{"compound": "rhombohedral In2PSb", "space_group": "R-3m, #166", "system": "under biaxial strain of +2% in the (0001) plane", "method": "GGA-PBEsol", "average volume per atom [Å³/atom]": 24.1}
{"compound": "orthorhombic HfZr2S6", "space_group": "Immm, #71", "method": "GGA-PBEsol", "ρ_calc [g/cm³]": 5.205, "average nearest-neighbor distance [Å]": 2.661, "lattice constant a [Å]": 4.377, "lattice constant b [Å]": 6.174, "unit cell dimension c [Å]": 13.06, "mean bond length between the S site and its 4 nearest neighbours [Å]": 2.674}
{"compound": "orthorhombic Ba2La2Ni4O11", "space_group": "Cmmm, #65", "method": "r²SCAN", "magnetization M [Bohr magnetons per atom]": 0.21}
{"compound": "Mg3CdN2I2", "space_group": "Cmm2", "system": "+0.8% uniaxial strain along [010]", "method": "HSE06@PBE", "remark": "doubtful: the step to a band edge, which was taken from another method's bands, may not hold here", "theoretical bandgap [eV]": 1.65}
{"compound": "monoclinic Zn2SO4", "space_group": "P2/c, #13", "method": "DFT-LDA", "average volume per atom [Å³/atom]": 13.3}
{"compound": "body-centered cubic Ru", "method": "rev-vdW-DF2", "theoretical bandgap [eV]": 0.00, "measured": "Ru (P63/mmc): band gap 0 eV (a metal, no gap)"}
{"compound": "tetragonal Na4SrTe2F2", "space_group": "P4/mmm, #123", "method": "r²SCAN+D3(BJ)", "theoretical bandgap [eV]": 0.92}
{"compound": "Sb2STe2", "system": "isolated sheet, biaxial in-plane strain ε = +1.5%", "method": "PBE+D2", "strain energy [meV per atom]": 3.733, "average in-plane stress (tensile positive) [N/m]": 1.318}
{"compound": "KBiHf2O6", "space_group": "P4/mmm", "method": "SevenNet-0 (machine-learned potential)", "B0 [GPa]": 165}
{"compound": "trigonal HfZrN2", "space_group": "P3m1, #156", "system": "pressurized to 12 GPa", "method": "GGA-PBEsol", "average volume per atom [Å³/atom]": 11.1}
{"compound": "cubic ScPb2BiS6", "space_group": "Fm-3m, #225", "method": "GGA-PBE", "DOS within ~0.2 eV of EF [states/eV per atom]": 0.613}
{"compound": "rhombohedral CsTlH2", "space_group": "R-3m, #166", "method": "GGA-PBEsol", "DOS within ~0.2 eV of EF [states/eV per atom]": 0.184, "Fermi velocity averaged over the Fermi surface [10⁵ m/s]": 6.238}
{"compound": "MoGeSi", "space_group": "I4mm", "system": "+3% biaxial strain in the (001) plane, other dimensions held", "method": "GGA-PBEsol", "average nearest-neighbor distance [Å]": 2.629, "shortest bond length from Si to its first coordination sphere [Å]": 2.610, "longest Si–X distance (X = first-shell neighbor) [Å]": 2.746}
{"compound": "B4N3As", "space_group": "Pmm2", "system": "+1% biaxial strain in the (100) plane", "method": "GFN1-xTB (tight binding)", "strain energy [meV per atom]": 3.360, "⟨σ∥⟩ (tension positive) [GPa]": 6.917}
{"compound": "tetragonal Cs2AuBiBr6", "space_group": "P4/mmm, #123", "system": "pressurized to 3 GPa", "method": "SevenNet-l3i5 (machine-learned potential)", "average volume per atom [Å³/atom]": 34.3}
{"compound": "trigonal Ga5AlP5Sb", "space_group": "P3m1, #156", "system": "fixed Ga5AlAs5Sb cell", "method": "GGA-PBEsol", "B0 [GPa]": 48}
{"compound": "tetragonal Zr2CS2", "space_group": "I4/mmm, #139", "method": "r²SCAN+D3(BJ)", "formation energy per atom [eV per atom]": -1.08}
{"compound": "Al5Sb4As", "space_group": "I-4", "method": "GGA-PBEsol", "B0 [GPa]": 57}
{"compound": "ottemannite Sn2S3", "system": "under biaxial strain of +3% in the (010) plane", "method": "rVV10", "lattice constant a [Å]": 9.298, "lattice constant b [Å]": 3.810, "unit cell dimension c [Å]": 14.49, "ρ_calc [g/cm³]": 4.318, "average nearest-neighbor distance [Å]": 2.618, "shortest bond length from Sn to its first coordination sphere [Å]": 2.573, "measured": "Sn2S3 (Pnma): a = 8.878, b = 3.751, c = 14.02 Å (diffraction, on the paper's own axes); unstrained Sn2S3 (ottemannite, Pnma): density 4.87 g/cm³ (synthetic)"}
{"compound": "MoNi2Al", "space_group": "Fm-3m", "method": "GGA-PBEsol", "softest optical mode frequency at q = 0 (negative if unstable) [cm-1]": 142.7}
{"compound": "rhombohedral Zn2SSe", "space_group": "R3m, #160", "method": "PET-OMat-S (machine-learned potential)", "relative energy E_rel (reference: P3m1 structure) [meV per atom]": -1.63}
{"compound": "Ta5N6", "space_group": "P63/mcm", "system": "+1.6% uniaxial strain along [11-20]", "method": "PET-OMat-S (machine-learned potential)", "strain energy [meV per atom]": 3.448, "uniaxial stress (tension positive) [GPa]": 6.265}
{"compound": "Ba2GaPO6", "space_group": "Pmm2", "method": "PET-OMAD-S (machine-learned potential)", "softest optical mode frequency at q = 0 (negative if unstable) [cm-1]": -493.1}
{"compound": "orthorhombic CoFe", "space_group": "Cmme, #67", "method": "GGA-PBE", "DOS within ~0.2 eV of EF [states/eV per atom]": 1.048, "Fermi velocity averaged over the Fermi surface [10⁵ m/s]": 2.787, "spin polarization near EF [%]": -65.10, "largest atomic spin magnetic moment [μB]": 2.517, "measured": "CoFe (Pm-3m): ordered moment 2.9 μB (for Fe, ordered alloy, neutron diffraction and magnetometer)"}